HSE06 run on LiYSSe (R3m) finished: average volume per atom = 21.6 Å^3/atom
WC run on rock-salt magnesium selenide, under biaxial strain of -2% in the (001) plane finished: average volume per atom = 19.7 Å^3/atom
PET-MAD-S 1.6 (machine-learned potential) run on Si3Ge2Sn (I-4m2) finished: average volume per atom = 23.2 Å^3/atom
LDA run on Al3 N5 Sb2 (I4̄m2, tetragonal), under 3 GPa finished: average volume per atom = 12.5 Å^3/atom
mBEEF run on H1 Li3 Se1 (Pm3̄m, cubic) finished: average volume per atom = 11.8 Å^3/atom
MS-PBEl run on Be2SeTe (P-4m2) finished: average volume per atom = 20.0 Å^3/atom
r²SCAN run on K2SeS (P63mc), +4.5% biaxial strain in the (0001) plane finished: average volume per atom = 33.8 Å^3/atom
optPBE-vdW run on Cd1 Cl2 Fr1 I1 (P4/mmm, tetragonal) finished: average volume per atom = 35.1 Å^3/atom
r2SCAN+D3(BJ) run on Al4 Cu1 O8 Sc1 (R3m, rhombohedral) finished: average volume per atom = 9.7 Å^3/atom
GGA-PBEsol run on vanadium diboride (VB₂) (R3̄m, rhombohedral), under uniaxial strain of +0.8% in the [0001] direction finished: average volume per atom = 8.2 Å^3/atom [lab value: unstrained VB2 (P6/mmm): volume = 7.93 Å³/atom (295 K, diffraction)]
PET-OMat-S (machine-learned potential) run on Al2 Ga1 In3 P6 (C2/m, monoclinic) finished: average volume per atom = 18.8 Å^3/atom
r2SCAN-L run on MgHfPd2 (Fm-3m), +3% biaxial strain in the (111) plane finished: average volume per atom = 17.7 Å^3/atom
PET-OMAD-S (machine-learned potential) run on AuIn2 (Fm-3m), +0.8% uniaxial strain along [111] finished: average volume per atom = 23.3 Å^3/atom [lab value: unstrained AuIn2 (Fm-3m): volume = 22.91 Å³/atom (diffraction)]
r²SCAN run on Ag1 B1 Se2 (I4̄2d, tetragonal) finished: average volume per atom = 19.1 Å^3/atom
r²SCAN run on Al5 Cu1 (Pmmm, orthorhombic) finished: average volume per atom = 15.1 Å^3/atom
optB88-vdW run on Ga1 Mg1 Rh1 Zn1 (F4̄3m, cubic) finished: average volume per atom = 15.0 Å^3/atom
optB88-vdW run on ScPtPdIn (F-43m) finished: average volume per atom = 17.9 Å^3/atom
MACE-MPA-0 (machine-learned potential) run on Ag3 Cu5 (Amm2, orthorhombic) finished: average volume per atom = 14.4 Å^3/atom
r²SCAN run on Br6 Pb1 Rb1 Tl1 (P312, trigonal) finished: average volume per atom = 40.5 Å^3/atom
N12 run on Zn7Se2Te5 (R3m) finished: average volume per atom = 26.6 Å^3/atom
r²SCAN run on Ge1 P4 Si1 Zn2 (I4̄2m, tetragonal) finished: average volume per atom = 19.4 Å^3/atom
r²SCAN run on Y2SSe2 (Immm) finished: average volume per atom = 27.9 Å^3/atom
GGA-PBEsol run on Ag1 In2 (Fm3̄m, cubic) finished: average volume per atom = 23.6 Å^3/atom [lab value: Ag1 In2 (I4/mcm): volume = 22.17 Å³/atom (diffraction)]
r²SCAN run on Pb4 Se3 Te1 (Pmmm, orthorhombic) finished: average volume per atom = 30.9 Å^3/atom